Calculations on Ba₃Tm₂O₆ in C2/m with HSE yield a cell volume per atom of 18.3 Å3/atom.

When LiMnAs (P4/nmm) is measured, the volume is 18.72 Å³/atom (diffraction). Calculations on LiMnAs in Fddd with r²SCAN yield a cell volume per atom of 18.0 Å3/atom.

In the lab, Ta2Co (I4/mcm) shows a volume of 15.49 Å³/atom (diffraction). Calculations on Ta₂Co in Fd3̄m with r²SCAN yield a cell volume per atom of 15.7 Å3/atom.

With r2SCAN+U, we obtain for Na₂MnScO₃F in P4/nmm a cell volume per atom of 11.4 Å3/atom.

Calculations on CuZnO₂ in P4₂/mmc with r²SCAN yield a cell volume per atom of 11.4 Å3/atom.

With r2SCAN+U, we obtain for BiNiO₃ in Pm a cell volume per atom of 11.6 Å3/atom.

With r2SCAN+rVV10, we obtain for Hg₃MnTe₂Cl₄ in C2/m a cell volume per atom of 27.9 Å3/atom.

Calculations on PbBiO₂F in P1̄ with r²SCAN yield a cell volume per atom of 17.8 Å3/atom.